* MgInGa4S8 (space group F-43m), -2% uniaxial strain along [111]: LAK calculated band gap 0.00 eV
* MgSe2 (space group Pnnm): r2SCAN meta-GGA density 4.362 g/cm³, mean distance to the nearest neighbour 2.486 Å, lattice constant a 5.244 Å, lattice constant b 6.481 Å, lattice constant c 4.082 Å, mean distance from the Se site to its 4 nearest neighbours 2.636 Å
* hexagonal Co3Si (space group P6_3/mmc), -2.4% uniaxial deformation along [0001]: r2SCAN meta-GGA lattice constant a 4.922 Å, lattice constant c 3.815 Å, density 8.502 g/cm³, mean distance to the nearest neighbour 2.378 Å, shortest distance from Co to its first shell of neighbours 2.378 Å, longest distance from Co to its first shell of neighbours 2.462 Å [experiment: unstrained Co3Si (P63/mmc): a = 4.98, c = 4.07 Å (powder)]
* D022 VNi3: BLYP density of states within about 0.2 eV of the Fermi level 0.763 states/eV per atom, mean Fermi velocity 2.531 10⁵ m/s
* trigonal RbCdIrCl6 (space group P312): DFT-LDA energy of formation -1.21 eV per atom
* GaBP2 (space group P3m1), +3% biaxial strain in the (0001) plane: HSE06 hybrid DFT strain normal to the (0001) plane -0.752 %
* Mg3CdTe4 (space group P-43m): DFT-LDA calculated band gap 1.59 eV [experiment: Mg3CdTe4 (alloy, F-43m): band gap = 2.8 eV (film)]
* chalcopyrite-type CuPN2, -3.6% uniaxial deformation along [001]: HISS calculated band gap 3.95 eV
* rhombohedral Zn2BiSbO6 (space group R-3): SCAN+rVV10 hole mass (harmonic mean over directions) 1.214 m_e
* rhombohedral BeCd2ZnS4 (space group R3m): DFT (PBEsol) hole mass (harmonic mean over directions) 0.434 m_e, shear modulus (Hill average) 23.85 GPa, Young's modulus (Hill average) 64.17 GPa, elastic constant C11 96.90 GPa, elastic constant C12 48.35 GPa
* monoclinic CaNbSbO6 (space group Cm): MACE-MPA-0+D3(BJ) (machine-learned potential) (remark: without LO-TO splitting) top optical phonon 830 cm⁻¹
* La2Cr2O3Se2 (space group I4/mmm), on the lattice of La2Cr2O3S2: DFT (PBEsol) (remark: without LO-TO splitting) top optical phonon 505 cm⁻¹
* KAuS2 (space group P4/mbm): DFT (PBEsol) hole mass (harmonic mean over directions) 2.150 m_e, shear modulus (Hill average) 13.10 GPa, Young's modulus (Hill average) 33.90 GPa, elastic constant C11 37.22 GPa, elastic constant C12 14.88 GPa
* orthorhombic Rh2Sn3Pb (space group Fmm2), 12 GPa: r²SCAN+SOC volume 18.6 Å³ per atom
* monoclinic Mg2ZnC3N6 (space group C2/m): PET-MAD-S 1.6 (machine-learned potential) shear modulus (Hill average) 42.16 GPa, Young's modulus (Hill average) 111.5 GPa, highest zone-centre vibration of the computed cell 2059 cm⁻¹, energy of mixing from MgCN2 and ZnCN2 in the R-3m structure 2.135 meV/atom, Poisson's ratio (Hill average) 0.322, longitudinal speed of sound in a polycrystal 7.308 km/s
* 2H-VS2 (space group P63/mmc): DFT-LDA (remark: doubtful) volume 15.9 Å³ per atom
* monoclinic In3Se2S2 (space group C2/m), -4.5% biaxial strain in (001), no Poisson relaxation: DFT (PBEsol) (remark: without LO-TO splitting) top optical phonon 268 cm⁻¹
* trigonal Pt7Ni2 (space group P-31m), 2.5 GPa: DFT-LDA net moment 0.34 μB per atom
* trigonal AuAgCl6 (space group P312): r²SCAN+SOC (remark: doubtful: the gap is so narrow that the bands may be inverted) hole mass (harmonic mean over directions) 0.884 m_e
* monoclinic YSeO3F (space group P2_1/m), -1.5% uniaxial deformation along [100]: r2SCAN meta-GGA energy relative to the unstrained cell 1.878 meV/atom, uniaxial stress, positive in tension -2.402 GPa
* monoclinic Mg2Au2Al (space group C2/m): DFT (PBEsol) density of states within about 0.4 eV of the Fermi level 0.295 states/eV per atom
* trigonal CdZn5S4Se2 (space group P3m1), shear strain of +2.25% between the [11-20] and [1-100] directions: WC energy relative to the unstrained cell 0.821 meV/atom, shear stress 0.541 GPa
* monoclinic Au2Ga2Se3S (space group Cm): r²SCAN+D3(BJ) static permittivity 9.7
* monoclinic ZnCdO4 (space group P2_1/c): optPBE-vdW hole mass (harmonic mean over directions) 1.210 m_e, highest zone-centre vibration of the computed cell 800.6 cm⁻¹, energy of mixing from ZnO2 and CdO2 in the Pa-3 structure 25.16 meV/atom